DFT results

When Sb2STe2 (C2/m) is calculated with r2SCAN+D3(BJ), the atomic volume is 33 Å³/atom.

When gamma′-AlPt3 ((111) plane strained biaxially by +2%) is calculated with r2SCAN, the atomic volume is 15 Å³/atom.

Measurements on ZrO2 (P21/c) find a volume of 11.70 Å³/atom (diffraction). When rutile-type zirconium dioxide is calculated with PBEsol, the atomic volume is 13 Å³/atom.

When ordered In0.875Ga0.125P0.25As0.75 (Pmm2) ((001) plane strained biaxially by +2%) is calculated with PET-OMat-S (machine-learned potential), the atomic volume is 29 Å³/atom.

When ScY2LaP4 (Imma) ((001) plane strained biaxially by -0.75%) is calculated with SOGGA11, the atomic volume is 23 Å³/atom.

When ordered GaSe0.625S0.375 (P3m1) ((0001) plane strained biaxially by +2%) is calculated with r2SCAN+D3(BJ), the atomic volume is 24 Å³/atom.

We ran r2SCAN on Ti3CoNi2Si3 (P3m1) and found that its atomic volume is 14 Å³/atom.

When AuRuZr4 (P4/mmm) is calculated with PBEsol, the atomic volume is 19 Å³/atom.